DFT results

When monoclinic Pt2P2HS2Cl (space group Pc, no. 7) is calculated with DFT-r2SCAN, the G-modulus is 22 GPa and the E is 53 GPa.
When rhombohedral lithium boride LiB (space group R-3m, no. 166) is calculated with DFT-r2SCAN, the average volume per atom is 11.5 Å3/atom.
In experiments on V2O5 (Pmmn), the smallest direct gap is 2.3 eV (powder, diffuse reflectance). We ran r2SCAN+D4 on V2O5 (space group Cc) and found that its calculated smallest valence-to-conduction band separation at the same k-point is 2.08 eV.
We ran DFT-r2SCAN on tetragonal intermetallic Ni3BeZn2 (space group P4/mmm, no. 123) and found that its total magnetic moment per atom is 0.00 μB/atom.
We ran DFT-r2SCAN on K5AlO4 (space group Pca21) and found that its calculated electronic band gap is 2.85 eV.
When hexagonal zirconium beryllium selenide Zr3Be4Se (space group P-6m2, no. 187) is calculated with DFT-r2SCAN, the formation energy from the elements is -0.56 eV/atom.
When the (100) surface of monoclinic copper hafnium selenide Cu2HfSe3 (space group C2/m, no. 12) is calculated with DFT-r2SCAN, the surface energy γ is 0.31 J m-2.
We ran Boltzmann equation in PET-MAD, on a structure that the potential relaxed and DFT didn't on tetragonal tantalum vanadium oxide TaVO5 (space group P4/n, no. 85) (temperature: 300) and found that its relative coherence contribution to the lattice thermal conductivity at 300 K (BTE, machine-learned potential) is 5.84 %, its four-phonon scattering rate normalized to the total rate for heat-carrying phonons at 300 K (BTE with MLP force constants) is 11.0 %, its phonon mean free path at 50% cumulative lattice thermal conductivity at 300 K (BTE, machine-learning potential) is 18.5 nm, its MLIP lattice thermal conductivity in the a direction at 300 K from the phonon BTE is 6.23 W/mK, its lattice thermal conductivity κb at 300 K from BTE calculations with an ML potential is 6.23 W/mK and its lattice thermal conductivity along [001] at 300 K obtained by solving the BTE with MLIP force constants is 5.29 W/mK.